formula & symmetry & system & experiment & theory & remark & result \\
\hline
C14 Mn2Ta & - & - & volume = 13.26 Å³/atom (diffraction) & PET-OMat-S (machine-learned potential) & - & volume 13.1 Å³/atom \\
W4S7Se & P3m1 & (0001) plane strained biaxially by +2.4% & - & HSE06@PBE & - & computed band gap 0.94 eV \\
low quartz (SiO2) & - & - & shear modulus = 44.3 GPa (295 K, Voigt-Reuss-Hill average of measured elastic constants), Young's modulus = 76 GPa (quartz, single crystal, whisker, along whisker axis) & PBE & - & shear modulus (Hill average) 42.45 GPa; Young's modulus (Hill average) 95.52 GPa \\
Zn6YLiP5 & I4mm & 1 GPa & - & PBE+D3(BJ) & - & volume 16.9 Å³/atom \\
SnInNi6 & P4/mmm & - & - & revPBE & - & spin polarisation near the Fermi level -44.15 %; largest spin moment on one atom 0.176 μB \\
SnTiHf2S8 & - & nanosheet, +1.5% in-plane uniaxial strain perpendicular to the shortest lattice vector, other dimensions fixed & - & PBEsol & - & computed band gap 0.60 eV \\
chalcopyrite MgSiP2 & I-42d & - & volume = 20.65 Å³/atom (diffraction) & CHGNet 0.3.0 (machine-learned potential) & - & volume 21.0 Å³/atom \\
MnKCs2F6 & I4/mmm & - & - & r2SCAN & - & magnetic moment 0.40 μB/atom \\
PtSi & Fm-3m & - & PtSi (Pnma): volume = 14.79 Å³/atom (diffraction) & PBE & - & volume 16.1 Å³/atom \\
γ-MoC & - & - & - & BLYP & - & density of states within about 0.2 eV of the Fermi level 0.234 states/eV per atom; mean Fermi velocity 5.325 10⁵ m/s \\
WHfCo2O8 & Amm2 & - & - & PBE & not the ground state & formation energy -1.70 eV/atom \\
SnSiO4 & Cmmm & - & - & B3LYP & - & computed smallest direct gap 4.602 eV \\